Simulation summary

Within CHGNet 0.3.0 (machine-learned potential), β-tungsten(VI) oxide (space group Pbcn, no. 60) (uniaxial ε_[100] = +1%, ε⊥ = 0) is found to have a lowest optical phonon at the zone centre (negative if imaginary) of 34.53 cm⁻¹.
Within LDA, tetragonal Cs2MgI2Cl2 (space group I4/mmm, no. 139) (-0.75% strain applied along the [100] axis) is found to have a volume of 33.8 Å³ per atom.
Within PBEsol, monoclinic cadmium mercury zinc telluride (Cd2HgZnTe4) (space group Pm, no. 6) (remark: doubtful: the gap is so narrow that the bands may be inverted) is found to have a mean electron mass of 0.02 electron masses.
Experiment gives SO2 (Aea2) at ambient pressure a highest zone-centre phonon of 1322 cm⁻¹ (infrared absorption). Within r2SCAN+D3(BJ), orthorhombic sulphur dioxide (SO2) (space group Aea2, no. 41) (under 1 GPa) (remark: without LO-TO splitting) is found to have a top optical phonon of 1317 cm⁻¹.
orthorhombic In3AlP2N2 (space group Cmm2, no. 35) was studied in LDA, where its calculated band gap equals 0.00 eV.
trigonal RbNaTeBr6 (space group P312, no. 149) was studied in PBEsol, where its mean electronic relative permittivity equals 3.380, its long-wavelength refractive index (mean over directions) equals 1.839 and its birefringence (extraordinary less ordinary index) equals -0.090.
Within mTASK, Hf2GePtS8 (space group C2/m) is found to have a calculated smallest direct gap of 1.449 eV.
Within GFN1-xTB (tight binding), SnGe5 (space group P3m1) is found to have a volume of 25.6 Å³ per atom.
monoclinic CsKSb2O4 (space group C2, no. 5) was studied in PBEsol (remark: doubtful: it relaxed to a cell whose proportions differ from the given one's by over 8%), where its volume equals 22.2 Å³ per atom.
Within HSE06, rhombohedral Zr2BTe (space group R-3m, no. 166) is found to have a volume of 19.3 Å³ per atom.
rhombohedral mercury magnesium sulfide (Hg2Mg3S5) (space group R3m, no. 160) was studied in GW (G₀W₀@r2SCAN), where its calculated smallest direct gap equals 2.011 eV.
ScCo2Ag (space group P4/mmm) was studied in PBEsol, where its volume equals 13.8 Å³ per atom.